formula & space group & system & theory & result & measured \\
\hline
L10 NiCu & P4/mmm & - & GGA-PBEsol & lattice parameter a 2.465 angstrom; c-axis lattice parameter 3.547 angstrom; density ρ 9.418 g/cm3; average nearest-neighbor distance ⟨dNN⟩ 2.465 angstrom & - \\
D022 titanium trialuminide & - & at 3 gigapascals & GGA-PBEsol & lattice parameter a 3.784 angstrom; c-axis lattice parameter 8.480 angstrom; density ρ 3.523 g/cm3; average nearest-neighbor distance ⟨dNN⟩ 2.676 angstrom; shortest bond length from Al to its first coordination sphere 2.676 angstrom; longest Al bond length in the first coordination shell 2.842 angstrom & TiAl3 (D0_22, I4/mmm) at ambient pressure: a = 3.846, c = 8.594 Å; TiAl3 (I4/mmm) at ambient pressure: density 3.4 g/cm³ \\
CdHgTe2 & P-4m2 & - & GGA-PBEsol & lattice parameter a 4.607 angstrom; c-axis lattice parameter 6.490 angstrom; density ρ 6.850 g/cm3; average nearest-neighbor distance ⟨dNN⟩ 2.815 angstrom & - \\
rhombohedral cadmium chloride & R3̄m & ε_biax = +1.2% in the (0001) plane & PBE+D3(BJ) & lattice parameter a 3.894 angstrom; c-axis lattice parameter 17.23 angstrom; density ρ 4.035 g/cm3; average nearest-neighbor distance ⟨dNN⟩ 2.657 angstrom; shortest bond length from Cd to its first coordination sphere 2.657 angstrom; longest Cd bond length in the first coordination shell 2.657 angstrom & unstrained CdCl2 (CdCl2 type, R-3m): a = 3.85, c = 17.46 Å; unstrained CdCl2 (R-3m): density 4.05 g/cm³ (298 K) \\
orthorhombic zinc oxide & Cmc2₁ & - & GGA-PBEsol & lattice parameter a 3.237 angstrom; lattice constant b 5.607 angstrom; c-axis lattice parameter 5.226 angstrom; density ρ 5.698 g/cm3; average nearest-neighbor distance ⟨dNN⟩ 1.973 angstrom; mean interatomic distance between zinc and its 4 nearest neighbouring atoms 1.975 angstrom & ZnO (hexagonal (6mm), P63mc): density 5.68 g/cm³ (single crystal) \\
ferroselite (iron diselenide) & - & - & GGA-PBEsol & lattice parameter a 4.726 angstrom; lattice constant b 5.695 angstrom; c-axis lattice parameter 3.549 angstrom; density ρ 7.432 g/cm3; average nearest-neighbor distance ⟨dNN⟩ 2.330 angstrom & a = 4.789, b = 5.777, c = 3.579 Å (148 K, diffraction, on the paper's own axes), density 7.134 g/cm³ (300 K) \\
tetragonal ScInN₂ & P4̄m2 & ε_biax = +1% in the (001) plane & GGA-PBEsol & lattice parameter a 3.529 angstrom; c-axis lattice parameter 4.761 angstrom; density ρ 5.259 g/cm3; average nearest-neighbor distance ⟨dNN⟩ 2.111 angstrom; shortest bond length from N to its first coordination sphere 2.092 angstrom; longest N bond length in the first coordination shell 2.166 angstrom & - \\
cubic mercuric fluoride & Fm3̄m & uniaxially strained by -0.8% along [111] & r²SCAN & lattice parameter a 5.561 angstrom; density ρ 9.216 g/cm3; average nearest-neighbor distance ⟨dNN⟩ 2.392 angstrom; shortest bond length from F to its first coordination sphere 2.392 angstrom; longest F bond length in the first coordination shell 2.413 angstrom; ⟨ε⊥⟩ 0.386 % & unstrained HgF2 (fluorite type, Fm-3m): a = 5.54 Å \\
antifluorite Li2Te & Fm-3m & - & GGA-PBEsol & lattice parameter a 6.446 angstrom; density ρ 3.508 g/cm3; average nearest-neighbor distance ⟨dNN⟩ 2.791 angstrom; mean interatomic distance between tellurium and its 8 nearest neighbouring atoms 2.791 angstrom & a = 6.517 Å, density 3.39 g/cm³ (fluorite, X-ray) \\
wurtzite gallium nitride & - & uniaxially strained by -1% along [0001] & GGA-PBEsol & lattice parameter a 3.189 angstrom; c-axis lattice parameter 5.134 angstrom; density ρ 6.150 g/cm3; average nearest-neighbor distance ⟨dNN⟩ 1.944 angstrom; shortest bond length from N to its first coordination sphere 1.944 angstrom; longest N bond length in the first coordination shell 1.944 angstrom & unstrained GaN (wurtzite, P63mc): a = 3.189, c = 5.186 Å (quoted experimental value), density 6.095 g/cm³ (300 K) \\
zinc-blende ZnS & - & - & GGA-PBEsol & lattice parameter a 5.359 angstrom; density ρ 4.206 g/cm3; average nearest-neighbor distance ⟨dNN⟩ 2.320 angstrom; shortest interatomic distance involving Zn 2.320 angstrom & a = 5.41 Å (quoted from Landolt-Börnstein), density 4.09 g/cm³ (α, cubic, 293 K) \\
tetragonal TiSi₂C₃ & I4̄m2 & ε_biax = +1% in the (001) plane & GGA-PBEsol & lattice parameter a 3.175 angstrom; c-axis lattice parameter 13.46 angstrom; density ρ 3.429 g/cm3; average nearest-neighbor distance ⟨dNN⟩ 1.921 angstrom; shortest bond length from C to its first coordination sphere 1.897 angstrom; longest C bond length in the first coordination shell 2.017 angstrom & - \\